r²SCAN predicts that intermetallic HfFe₂Al₅ (I4/mmm) has an average volume per atom of 14.7 Å3/atom.
r²SCAN gives intermetallic ScNi₁₅Zn₄ (P4/mmm) an average volume per atom of 11.3 Å3/atom.
r2SCAN+rVV10 gives C10H8N2O2S (P-1) an average volume per atom of 10.0 Å3/atom. Experiment gives it a volume of 10.55 Å³/atom (100 K, diffraction).
r²SCAN predicts that the calcium lutetium bismuth oxide Ca₂LuBiO₆ (P2₁/c) has an average volume per atom of 13.5 Å3/atom.